Calculated properties

crystal	symmetry	functional	remark	atomic volume [Å³/atom]	measured
rhombohedral Bi2Te3	#166	PBE+D4	-	33.6	volume = 33.95 Å³/atom (diffraction)
cubic SrCaSn2O6	#225	rigid-ion Morse (force field)	-	13.2	-
SiGe4C3	P-43m	GGA-PBE	-	14.6	-
Sc2InN3	C2/m	GGA-PBEsol	-	11.6	-
trigonal Cd2Ni5Zn5	#164	r²SCAN	-	14.1	-
MgCuAl2	Cmcm	GGA-PBEsol	-	16.2	volume = 16.55 Å³/atom (diffraction)
cubic NiO	#225	GGA-PBEsol	doubtful	8.6	volume = 9.12 Å³/atom (diffraction)
rhombohedral TiCrI6	#146	PBE+D3(BJ)	-	33.4	-
cubic MnPtAs	#216	MACE-MPA-0 (machine-learned potential)	-	18.1	-
trigonal TaSi3C4	#156	SevenNet-0 (machine-learned potential)	-	11.3	-
Li2CuAgGa4S8	Amm2	SevenNet-0 (machine-learned potential)	-	20.3	-
rhombohedral MgZn2O3	#146	GGA-PBE	-	12.3	-
hexagonal ordered Mg0.5Zn0.5O	#187	MACE-MPA-0 (machine-learned potential)	-	11.5	-
monoclinic Li4AsVO6	#5	GGA-PBE	-	9.1	-
zincblende InN	-	GGA-PBE	-	16.1	InN (P63mc): volume = 15.39 Å³/atom (diffraction)
monoclinic Ag4OF	#10	BLYP	-	16.1	-
orthorhombic TaW	#65	MACE-MPA-0 (machine-learned potential)	-	17.0	-
rocksalt SnTe	#225	GGA-PBE	-	32.7	volume = 31.55 Å³/atom (diffraction)
trigonal Sc2GaN3	#164	SevenNet-0 (machine-learned potential)	-	10.8	-
monoclinic Bi4Se3	#12	PBE+D3(BJ)	-	29.8	Bi4Se3 (R-3m): volume = 30.08 Å³/atom (diffraction)
orthorhombic TiWO5	#25	SevenNet-l3i5 (machine-learned potential)	doubtful	12.4	-
tetragonal Sc3Pb	#139	BLYP	-	24.8	-
monoclinic AgHgAsS3	#9	GGA-PBEsol	-	21.5	volume = 21.86 Å³/atom (diffraction)
monoclinic Al2InNP2	#6	GGA-PBEsol	-	18.2	-
orthorhombic GeS	Pnma	DFT-LDA	-	19.1	volume = 20.54 Å³/atom (diffraction)
monoclinic ordered Sn0.75Ge0.25C	#6	PET-OMat-S (machine-learned potential)	-	15.9	-
trigonal ordered GaSe0.5S0.5	#156	PBE+D3(BJ)	-	22.9	-
orthorhombic ordered Ta0.5Nb0.5C	#25	GGA-PBE	-	11.6	-
rhombohedral LiFe6Ge4	#166	SevenNet-l3i5 (machine-learned potential)	-	13.0	volume = 13.13 Å³/atom (diffraction)
orthorhombic CdAs	#61	GGA-PBEsol	-	23.2	-
monoclinic HfZrTi2Si8	#8	GGA-PBEsol	-	15.0	-
ScTaS6	Pm	optB88-vdW	-	19.7	-